First-principles data

formula, symmetry, case, measured, functional, remark, result
In2Al2P3As, "Pm, no. 6", -, -, MACE-MPA-0 (machine-learned potential), -, volume per atom 24.1 A^3/atom
B3N2Sb, C2/m, -, -, PBE+D2, doubtful: it includes the strain energy of another functional's geometry, enthalpy of formation -0.28 eV atom⁻¹
TiTa, "Cmmm, no. 65", -, -, LDA, -, volume per atom 16.5 A^3/atom
manganese, "I4/mmm, no. 139", -, "Mn (I-43m): density = 7.39 g/cm³ (298 K); Mn (body-centered tetragonal, I4/mmm): a = 3.023, c = 2.92 Å (film, pseudomorphic on V(001), up to 15 A thick)", PBE, -, crystal density 7.942 g/cm3; average nearest-neighbor distance 2.511 angstrom; cell parameter a 2.580 angstrom; unit cell dimension c 3.452 angstrom; Mn-site bond length averaged over the 12 nearest neighbours 2.534 angstrom
AgNiAl2, "P-6m2, no. 187", -, -, PBE, -, "avg. Fermi velocity v_F 7.149 10⁵ m/s; directionally averaged bare plasma frequency 6.247 eV; free-carrier plasma energy in the ab plane 5.625 eV; ω_p ∥ c 7.335 eV; bulk resistivity × MFP, directional mean 10.32 10⁻¹⁶ Ω m²; (ρλ)_ab 10.57 10⁻¹⁶ Ω m²"
Ti2CN, "Pmm2, no. 25", -, -, PBE, -, d_max from N to its first coordination shell 2.188 angstrom
β-bismuth monoiodide, "C2/m, no. 12", +1% uniaxial strain along [100], unstrained BiI (C2/m): volume = 39.78 Å³/atom (diffraction), LDA, -, volume per atom 38.5 A^3/atom
3R-MoSSe, -, -, -, PET-MAD-S 1.6 (machine-learned potential), doubtful: it includes the strain energy of another functional's geometry, enthalpy of formation -0.85 eV atom⁻¹
AlBNP, "P3m1, no. 156", -, -, PBE, -, second-order elastic constant C33 380.3 GPa; second-order elastic constant C44 83.15 GPa; ν_VRH 0.207; longitudinal wave velocity of the polycrystalline aggregate 10.39 km s⁻¹; polycrystalline shear wave velocity 6.319 km s⁻¹; θ_D from the mean sound velocity 917.7 K
zinc-blende gallium arsenide, -, -3% uniaxial strain along [001], unstrained GaAs (F-43m): volume = 22.59 Å³/atom (diffraction), MS2, -, volume per atom 22.7 A^3/atom
ordered Zr0.5Ti0.5O2, "Pmn21, no. 31", +1.6% biaxial strain in the (010) plane, -, PBEsol, -, volume per atom 19.0 A^3/atom
ordered SnS1.5Se0.5, "Ima2, no. 46", -1% biaxial strain in the (001) plane, -, PBEsol, doubtful, harmonic mean of the directional hole effective masses 0.785 m_e
LiGdSe2, "R-3m, no. 166", -, -, MACE-MPA-0 (machine-learned potential), -, volume per atom 23.8 A^3/atom
BaPbHf2O6, "P4/mmm, no. 123", +0.8% biaxial strain in the (001) plane, -, SevenNet-0 (machine-learned potential), -, E_strain 1.996 meV per atom; average in-plane stress (tensile positive) 2.686 GPa
SnGeSi2O8, "Pm, no. 6", -, -, PBEsol, -, bulk modulus B_0 246 GPa
K2NiF4-type barium orthostannate, -, -2.4% biaxial strain in the (001) plane, -, rigid-ion Morse (force field), -, E_strain 13.90 meV per atom; average in-plane stress (tensile positive) -6.005 GPa
V3Fe2Si, Fd-3m, -, -, PBE, -, cell parameter a 10.57 angstrom
Co2NI, "P-4m2, no. 115", -, -, PBE, without LO-TO splitting, top zone-centre optical mode 561 cm^-1
SnGe11, P3m1, -, -, RPBE, -, enthalpy of formation 0.04 eV atom⁻¹
ZrMoS4, "P3m1, no. 156", -, -, rev-vdW-DF2, -, electronic DOS in a window of about ±0.4 eV centered on the Fermi energy 0.376 states/eV per atom
ordered Cd0.5Zn0.5S, "P-6m2, no. 187", started as P-6m2, -, PBEsol, -, theoretical VBM–CBM gap 0.53 eV
Nb4InC3, "P63/mmc, no. 194", +1.6% uniaxial strain along [0001], -, PBEsol, -, cell parameter a 3.129 angstrom; unit cell dimension c 25.14 angstrom; crystal density 8.139 g/cm3; average nearest-neighbor distance 2.296 angstrom; minimum distance from C to its nearest neighbors 2.151 angstrom; d_max from C to its first coordination shell 2.248 angstrom
cubic BaTiO3, Pm-3m, -, volume = 12.86 Å³/atom (diffraction), r2SCAN, -, volume per atom 12.9 A^3/atom
ordered Zr0.5Hf0.5O2, "P-4m2, no. 115", "+2% biaxial strain in the (001) plane, other dimensions held", -, SCAN, -, theoretical VBM–CBM gap 4.45 eV
WHfTe4, "P3m1, no. 156", -, -, r2SCAN+rVV10, -, theoretical VBM–CBM gap 0.00 eV
Se2S, "C2, no. 5", -1% biaxial strain in the (001) plane, -, HSE06@PBE, -, theoretical VBM–CBM gap 1.51 eV
Y5Fe2Co3Ge, Cmcm, -, -, PBE, -, cell parameter a 4.144 angstrom; length of lattice vector b 10.19 angstrom; unit cell dimension c 20.36 angstrom
InGaAlN3, "Imm2, no. 44", +2.4% biaxial strain in the (001) plane, -, PBEsol, -, cell parameter a 3.335 angstrom; length of lattice vector b 3.337 angstrom; unit cell dimension c 13.49 angstrom; crystal density 5.608 g/cm3; average nearest-neighbor distance 1.978 angstrom; minimum distance from N to its nearest neighbors 1.926 angstrom
YAlO3, R-3c, +1% uniaxial strain along [0001], "unstrained YAlO3 (perovskite, Pnma): density = 5.35 g/cm³ (from unit-cell volume)", PBEsol, -, cell parameter a 5.248 angstrom; unit cell dimension c 12.72 angstrom; crystal density 5.382 g/cm3; average nearest-neighbor distance 1.958 angstrom; minimum distance from Y to its nearest neighbors 2.228 angstrom; d_max from Y to its first coordination shell 2.228 angstrom
ordered Sc0.5Al0.5N, "P3m1, no. 156", -, -, AM05, -, volume per atom 12.3 A^3/atom
CdFeOS, "R3m, no. 160", -, -, LDA, -, theoretical VBM–CBM gap 0.00 eV
GdNi2Si3, "P6/mmm, no. 191", -, -, PBE, -, total magnetic moment per atom 1.13 μB/atom